Computed values

- Ba2 La1 O6 Sb1 [No. 148], +2% biaxial strain in the (0001) plane, other dimensions held: r2SCAN (remark: without LO-TO splitting) highest Γ-point phonon frequency 682 1/cm
- Pt5Pd3Si8 [Pm]: PBE N(E) within ~0.4 eV of EF 0.254 states/eV per atom
- Cr1 O8 Rb1 Se2 [No. 164]: r2SCAN magnetization M 0.00 μB/atom
- Pd2 Si1 [No. 139]: PET-OMat-S (machine-learned potential) (remark: doubtful) volume 15.6 Å³/atom [lab value: Pd2 Si1 (P-62m): volume = 13.94 Å³/atom (diffraction)]
- Ba2CuWO6 [Fm-3m]: PBEsol N(E) within ~0.2 eV of EF 0.404 states/eV per atom
- rock-salt ZrN [Fm-3m]: PBE volume 12.2 Å³/atom [lab value: volume = 11.99 Å³/atom (diffraction)]
- ferroelectric NaNO2: PBE volume 14.0 Å³/atom [lab value: volume = 13.83 Å³/atom (diffraction)]
- kochkarite (PbBi4Te7), +1.5% biaxial strain in the (0001) plane, other dimensions held: PET-OMAD-S+D3(BJ) (machine-learned potential) energy difference ΔE with respect to the unstrained lattice 3.832 meV/atom, avg. in-plane stress (+ = tension) 1.251 GPa
- Mg2PbSi [P63/mmc]: PBEsol (remark: without LO-TO splitting) highest Γ-point phonon frequency 232 1/cm
- NiAuSn8 [C222]: PBEsol maximum distance from Ni to its first-shell neighbors 2.698 Å
- C1 Hf4 N4 V1 [No. 160]: PBEsol volume 11.0 Å³/atom
- Mo4 Se3 Te5 [No. 6], +1% uniaxial strain along [010]: rVV10 lattice constant a 6.252 Å, cell parameter along the b axis 3.499 Å, cell parameter along the c axis 13.63 Å, calculated density 7.015 g cm⁻³, ⟨dNN⟩ 2.699 Å, smallest first-neighbour distance of tellurium 2.737 Å
- O6 Si2 Sn1 [No. 21]: PBE calculated min. direct gap 3.632 eV
- TaWSe3Te [P3m1]: MS2 N(E) within ~0.2 eV of EF 0.596 states/eV per atom
- Ca6 Fe1 O12 V3 [No. 155]: PBE+U lattice constant a 9.327 Å, cell parameter along the c axis 10.73 Å
- N3 Nb1 Ta2 [No. 174]: revPBE (remark: doubtful) N(E) within ~0.2 eV of EF 0.111 states/eV per atom
- In [No. 221]: PBEsol+D3(BJ) volume 25.7 Å³/atom [lab value: In (I4/mmm): volume = 26.02 Å³/atom (diffraction)]
- RbMg2AsSe [I-4m2]: GW (G₀W₀@PBE) calculated VBM–CBM gap 1.47 eV
- C1 Ge5 Si2 [No. 156]: PBE+SOC N(E) within ~0.2 eV of EF 0.079 states/eV per atom
- Sb2Te3 [Immm], at 2 GPa: rev-vdW-DF2 volume 31.6 Å³/atom [lab value: Sb2Te3 (R-3m) at ambient pressure: volume = 31.97 Å³/atom (302 K, diffraction)]
- Ni1 Sb2 Sn2 [No. 164], at 2 GPa: PBE N(E) within ~0.2 eV of EF 0.627 states/eV per atom
- La2 O6 Sc1 Ti1 [No. 6]: PET-OMat-S (machine-learned potential) volume 15.9 Å³/atom
- La1 Nb2 O8 Y1 [No. 5]: PBE lattice constant a 7.322 Å, cell parameter along the b axis 11.38 Å, cell parameter along the c axis 5.218 Å, calculated density 5.587 g cm⁻³, ⟨dNN⟩ 1.970 Å, conventional unit-cell parameter β 132.2 °
- Ge5 Si3 [No. 6], +2% biaxial strain in the (010) plane: PBEsol volume 22.4 Å³/atom
- F8 Mg3 Zn1 [No. 47]: LDA electron effective mass m* 0.53 m_0
- Bi2 Br2 Ti1 Zr1, freestanding sheet: PBE ⟨dNN⟩ 2.786 Å, height difference Δz between the highest and lowest atoms 4.169 Å, lattice constant a 3.364 Å, cell parameter along the b axis 6.821 Å, average Ti-site bond length (8 nearest neighbors) 2.990 Å
- Pt1 Se4 Sn1, freestanding sheet: PBE VBM depth below vacuum 5.51 eV
- Ga2 Se4 Zn1 [No. 40], +0.5% biaxial strain in the (001) plane: PET-MAD-S 1.6 (machine-learned potential) volume 24.4 Å³/atom
- rock-salt ScN: WC volume 11.2 Å³/atom [lab value: volume = 11.39 Å³/atom (diffraction)]
- olivine LiMnPO4, +3% uniaxial strain along [001]: PBEsol+U (remark: not the ground state) reciprocal of the direction-averaged inverse hole effective mass 2.286 m_0, maximum local spin moment 4.677 Bohr magnetons [lab value: unstrained LiMnPO4 (olivine, Pnma): ordered moment = 5.2 μB (for Mn, neutron diffraction)]
- Pt1 Ru4 [No. 164], -1% biaxial strain in the (0001) plane: LAK N(E) within ~0.2 eV of EF 0.867 states/eV per atom
- CoNiTi2O6 [R3]: LAK N(E) within ~0.2 eV of EF 0.688 states/eV per atom, electron spin polarization in an energy window around EF -100 %, maximum local spin moment 2.665 Bohr magnetons